First-principles data

HSE gives Br3Fr2ITl2 (No. 6) a theoretical energy band gap of 3.89 eV.

B3PW91 gives CrCuO2 (No. 63) (uniaxial [100] strain of -1.5%) a largest local magnetic moment (spin contribution) of 2.814 μ_B. Measurements on CrCuO2 (R-3m) find an ordered moment of 2.8 μB (for Cr, give or take 0.2, the largest moment of an elliptical helix, at 5 K, by neutron diffraction, on a single crystal).

OFR2 predicts that MnW3 (No. 225) has a density of states within about 0.2 eV of the Fermi energy of 0.845 states/eV per atom, a spin polarisation in the vicinity of the Fermi level of 51.53 % and a largest local magnetic moment (spin contribution) of 1.917 μ_B.

HSE gives BaO3Sn (No. 148) a theoretical direct gap E_g,dir of 4.907 eV. In the lab, BaO3Sn (cubic perovskite, Pm-3m) shows a smallest direct gap of 3.57 eV (single crystal, 300 K, STEM-EELS).

GGA-PBEsol gives Zr2Se (P63/mmc) (+1% biaxial strain in the (11-20) plane) a lowest zone-center optical phonon frequency (negative if imaginary) of 77.24 1/cm.

HSE predicts that CdHgMg2Te4 (No. 156) (biaxially strained by +2% in the (0001) plane) has a lowest zone-center optical phonon frequency (negative if imaginary) of 23.62 1/cm.

r²SCAN gives FH4Li5 (No. 12) a lowest zone-center optical phonon frequency (negative if imaginary) of 235.6 1/cm.

rVV10 gives BrCl4I3N4 (No. 2) a bulk modulus B of 9 GPa.